Simulation summary

## triclinic Hf3ZrO8 in #2
an optimally tuned hybrid with spin-orbit coupling results
computed band gap: 6.22 eV

## cubic Sr2YTaO6 in #225
r²SCANh results
computed band gap: 4.91 eV
experiment: Sr2YTaO6 (P21/c): band gap = 4.7 eV (powder, diffuse reflectance)

## orthorhombic Zr2TiGe6 in #63
r²SCAN results
computed band gap: 0.00 eV

## tetragonal W12O35S in #99
HSE06 results
computed band gap: 1.65 eV

## monoclinic InSn2Te2Br in #11
HSE06 results
computed band gap: 0.70 eV

## tetragonal AgZn2AlS4 in #121
HSE06 results
computed band gap: 3.03 eV

## NaB3As in P-3m1
HSE06 results
computed band gap: 3.12 eV

## triclinic GdSnI8O23Cl in #1
r²SCAN+rVV10 results
computed band gap: 3.22 eV

## rhombohedral YBiSc2(BO3)4 in #148
HSE06 results
computed band gap: 5.45 eV

## orthorhombic Rb5Gd2Sc3O10 in #63
HSE06 results
computed band gap: 4.99 eV

## MgScO(BO3) in Pnma
r²SCAN results
computed band gap: 4.43 eV

## tetragonal CdGa2SiAs4 in #121
r²SCAN results
computed band gap: 0.80 eV

## dehydrated dioptase (CuSiO3)
r²SCAN results
computed band gap: 1.84 eV
experiment: band gap = 3.52 eV (dehydrated dioptase, powder, 300 K, UV-VIS reflectance)

## monoclinic V2Mo3O12 in #14
HSE06 results
computed band gap: 2.45 eV

## triclinic NaLiBe3O4 in #2
HSE06 results
computed band gap: 7.63 eV

## hexagonal BaAg35 in #187
r²SCAN results
computed band gap: 0.00 eV